Computed values

formula	space group	case	experimental value	theory	result
B1 C4 Cu1 N4	P-43m, no. 215	uniaxially strained by -1.5% along [001]	unstrained B1 C4 Cu1 N4 (P-43m): density 1.849 g/cm³ (from X-ray cell)	r²SCAN	ρ_calc 1.899 g/cm³; average nearest-neighbor distance ⟨d_NN⟩ 1.273 angstrom; distance from boron to the closest atom in its first coordination shell 1.583 angstrom; longest B–neighbour distance in the first coordination sphere 1.583 angstrom; average transverse strain 0.698 %
B1 V1	I4_1/amd, no. 141	-	B1 V1 (CrB type, Cmcm): density 5.44 g/cm³ (pycnometry)	r²SCAN	ρ_calc 5.721 g/cm³; average nearest-neighbor distance ⟨d_NN⟩ 2.011 angstrom; unit-cell parameter a 2.988 angstrom; unit-cell parameter c 16.05 angstrom; d_min(V–any atom) 2.224 angstrom
Ga1 Hf1 Mg1 Zn1	Pmmm, no. 47	-	-	r²SCAN	ρ_calc 8.094 g/cm³; average nearest-neighbor distance ⟨d_NN⟩ 2.842 angstrom; unit-cell parameter a 3.881 angstrom; b-axis length 4.152 angstrom; unit-cell parameter c 4.302 angstrom; average nearest-neighbor distance at the 12-coordinate Hf site 2.909 angstrom
Pd2 Pt1 Tl1	C2/m, no. 12	-	-	r²SCAN	ρ_calc 15.29 g/cm³; average nearest-neighbor distance ⟨d_NN⟩ 2.846 angstrom; Tl–neighbour distance averaged over the 12 closest atoms 2.866 angstrom
As1 Ba1 Be2 P1	I4mm, no. 107	-	-	HSE06	ρ_calc 4.640 g/cm³; average nearest-neighbor distance ⟨d_NN⟩ 2.478 angstrom; unit-cell parameter a 3.792 angstrom; unit-cell parameter c 13.00 angstrom; average nearest-neighbor distance at the 20-coordinate Ba site 3.596 angstrom
Ca1 Ge1 Sr1	F-43m, no. 216	-	-	r²SCAN	ρ_calc 3.252 g/cm³; average nearest-neighbor distance ⟨d_NN⟩ 3.215 angstrom; unit-cell parameter a 7.424 angstrom; average nearest-neighbor distance at the 4-coordinate Sr site 3.215 angstrom
VRh	P4/mmm	-	a = 2.749, c = 3.595 Å (diffraction)	r²SCAN	ρ_calc 9.533 g/cm³; average nearest-neighbor distance ⟨d_NN⟩ 2.642 angstrom; unit-cell parameter a 2.720 angstrom; unit-cell parameter c 3.623 angstrom; average nearest-neighbor distance at the 12-coordinate Rh site 2.668 angstrom
Cs1 Ir1 Se2	R3m, no. 160	-	-	r²SCAN	ρ_calc 7.804 g/cm³; average nearest-neighbor distance ⟨d_NN⟩ 2.779 angstrom; unit-cell parameter a 3.918 angstrom; unit-cell parameter c 23.20 angstrom; average nearest-neighbor distance at the 16-coordinate Cs site 3.864 angstrom
Mg1 Pb4 S2 Se3	Immm, no. 71	-	-	PBEsol	ρ_calc 7.446 g/cm³; average nearest-neighbor distance ⟨d_NN⟩ 2.887 angstrom; unit-cell parameter a 4.132 angstrom; b-axis length 5.936 angstrom; unit-cell parameter c 20.99 angstrom; S–neighbour distance averaged over the 6 closest atoms 2.914 angstrom
CaInAsO	P63mc	-	-	r²SCAN	ρ_calc 4.792 g/cm³; average nearest-neighbor distance ⟨d_NN⟩ 2.292 angstrom; unit-cell parameter a 4.048 angstrom; unit-cell parameter c 12.00 angstrom; average distance from the In site to its first coordination shell 2.091 angstrom
In1 Sb1 Se2	P4/mmm, no. 123	-	-	r²SCAN	ρ_calc 6.294 g/cm³; average nearest-neighbor distance ⟨d_NN⟩ 2.933 angstrom; unit-cell parameter a 4.212 angstrom; unit-cell parameter c 5.866 angstrom; average nearest-neighbor distance at the 6-coordinate Se site 2.963 angstrom
Ge1 Nb1 Ni1	P4/nmm, no. 129	-	-	r²SCAN	ρ_calc 8.711 g/cm³; average nearest-neighbor distance ⟨d_NN⟩ 2.466 angstrom; unit-cell parameter a 3.625 angstrom; unit-cell parameter c 6.506 angstrom; average nearest-neighbor distance at the 9-coordinate Nb site 2.798 angstrom
As1 Ga1	I4mm, no. 107	-	As1 Ga1 (zincblende, F-43m): density 5.32 g/cm³ (300 K)	r²SCAN	ρ_calc 5.928 g/cm³; average nearest-neighbor distance ⟨d_NN⟩ 2.475 angstrom; unit-cell parameter a 3.571 angstrom; unit-cell parameter c 6.356 angstrom; average nearest-neighbor distance at the 5-coordinate Ga site 2.592 angstrom
Ba2In3Sn	Cm	-	-	r²SCAN	ρ_calc 6.129 g/cm³; average nearest-neighbor distance ⟨d_NN⟩ 3.174 angstrom; unit-cell parameter a 12.35 angstrom; b-axis length 4.955 angstrom; unit-cell parameter c 8.298 angstrom; lattice parameter β (conventional cell) 128.0 deg
Co2Sn2Si	P-3m1	-	-	r²SCAN	ρ_calc 7.352 g/cm³; average nearest-neighbor distance ⟨d_NN⟩ 2.442 angstrom; unit-cell parameter a 3.848 angstrom; average nearest-neighbor distance at the 11-coordinate Sn site 3.079 angstrom
Ca3 Cd4 La1 Si4	C2/m, no. 12	-	-	r²SCAN	ρ_calc 4.759 g/cm³; average nearest-neighbor distance ⟨d_NN⟩ 2.812 angstrom; unit-cell parameter a 18.12 angstrom; b-axis length 4.496 angstrom; unit-cell parameter c 7.768 angstrom; lattice parameter β (conventional cell) 115.1 deg
C1 Ge3 Hf3 Sn1	P3m1, no. 156	-	-	r²SCAN	ρ_calc 7.407 g/cm³; average nearest-neighbor distance ⟨d_NN⟩ 2.449 angstrom; unit-cell parameter a 4.064 angstrom; unit-cell parameter c 13.85 angstrom; average distance from the Hf site to its first coordination shell 2.542 angstrom
As4 Os1	C222_1, no. 20	-	-	r²SCAN	ρ_calc 8.543 g/cm³; average nearest-neighbor distance ⟨d_NN⟩ 2.430 angstrom; unit-cell parameter a 5.516 angstrom; b-axis length 11.36 angstrom; unit-cell parameter c 6.081 angstrom; average nearest-neighbor distance at the 4-coordinate As site 2.492 angstrom
Bi2 O2 S1	Fmmm, no. 69	-	-	HSE06	ρ_calc 9.148 g/cm³; average nearest-neighbor distance ⟨d_NN⟩ 2.477 angstrom; S–neighbour distance averaged over the 22 closest atoms 3.541 angstrom
Ti5Zn	P4/mmm	-	-	r²SCAN	ρ_calc 5.043 g/cm³; average nearest-neighbor distance ⟨d_NN⟩ 2.828 angstrom; unit-cell parameter a 2.906 angstrom; unit-cell parameter c 11.88 angstrom; average nearest-neighbor distance at the 12-coordinate Zn site 2.820 angstrom
ordered Mo0.5W0.5O2	P-42_1m, no. 113	-	-	PBEsol	ρ_calc 8.660 g/cm³; average nearest-neighbor distance ⟨d_NN⟩ 1.976 angstrom; unit-cell parameter a 4.909 angstrom; unit-cell parameter c 5.472 angstrom; average nearest-neighbor distance at the 6-coordinate Mo site 2.042 angstrom
Cs3AgO	P63/mmc	-	-	r²SCAN	ρ_calc 4.270 g/cm³; average nearest-neighbor distance ⟨d_NN⟩ 3.065 angstrom; unit-cell parameter a 8.092 angstrom; unit-cell parameter c 7.167 angstrom; Ag–neighbour distance averaged over the 12 closest atoms 4.208 angstrom
Fr2Na2TeSe	Imma	-	-	r²SCAN	ρ_calc 5.020 g/cm³; average nearest-neighbor distance ⟨d_NN⟩ 3.311 angstrom; unit-cell parameter a 7.359 angstrom; b-axis length 7.400 angstrom; unit-cell parameter c 16.98 angstrom; Te–neighbour distance averaged over the 4 closest atoms 3.152 angstrom
K2Na2MgZn3P4	Fmm2	-	-	r²SCAN	ρ_calc 2.997 g/cm³; average nearest-neighbor distance ⟨d_NN⟩ 2.698 angstrom; unit-cell parameter a 8.291 angstrom; b-axis length 8.328 angstrom; unit-cell parameter c 15.04 angstrom; Mg–neighbour distance averaged over the 4 closest atoms 2.556 angstrom
Ag2 Li1 Pd1 Zr8	I4/mmm, no. 139	-	-	r²SCAN	ρ_calc 7.044 g/cm³; average nearest-neighbor distance ⟨d_NN⟩ 2.982 angstrom; unit-cell parameter a 4.598 angstrom; unit-cell parameter c 23.62 angstrom; Pd–neighbour distance averaged over the 8 closest atoms 2.947 angstrom; Li–neighbour distance averaged over the 8 closest atoms 2.947 angstrom
LaCd5	P6/mmm	-	-	r²SCAN	ρ_calc 8.018 g/cm³; average nearest-neighbor distance ⟨d_NN⟩ 3.015 angstrom; unit-cell parameter a 5.934 angstrom; unit-cell parameter c 4.761 angstrom; average distance from the Cd site to its first coordination shell 2.944 angstrom
Cs1 H2 Na1 Pt1	R3m, no. 160	-	-	HSE06	ρ_calc 4.144 g/cm³; average nearest-neighbor distance ⟨d_NN⟩ 2.153 angstrom; unit-cell parameter a 4.888 angstrom; average nearest-neighbor distance at the 7-coordinate Na site 3.057 angstrom
Y2Ir6B	Fm-3m	-	-	r²SCAN	ρ_calc 16.15 g/cm³; average nearest-neighbor distance ⟨d_NN⟩ 2.295 angstrom; unit-cell parameter a 8.203 angstrom; average distance from the Ir site to its first coordination shell 2.121 angstrom
O6 Pb1 Ta2	C2/m, no. 12	-	-	r²SCAN	ρ_calc 8.256 g/cm³; b-axis length 3.856 angstrom; unit-cell parameter c 7.603 angstrom; lattice parameter β (conventional cell) 114.2 deg; Ta–neighbour distance averaged over the 6 closest atoms 2.017 angstrom
MoVB4	P6/mmm	-	-	r²SCAN	ρ_calc 6.390 g/cm³; average nearest-neighbor distance ⟨d_NN⟩ 1.944 angstrom; unit-cell parameter a 3.022 angstrom; unit-cell parameter c 6.248 angstrom; average nearest-neighbor distance at the 12-coordinate Mo site 2.394 angstrom
Mo4 Nb1 Ti1	P3m1, no. 156	-	-	r²SCAN	ρ_calc 9.104 g/cm³; average nearest-neighbor distance ⟨d_NN⟩ 2.712 angstrom; unit-cell parameter a 4.502 angstrom; unit-cell parameter c 5.450 angstrom; average nearest-neighbor distance at the 8-coordinate Ti site 2.752 angstrom
Cs2 O8 S2 Sr1	R-3m, no. 166	-	-	r²SCAN	ρ_calc 4.180 g/cm³; average nearest-neighbor distance ⟨d_NN⟩ 1.792 angstrom; unit-cell parameter a 5.671 angstrom; unit-cell parameter c 23.34 angstrom; average nearest-neighbor distance at the 6-coordinate Sr site 2.635 angstrom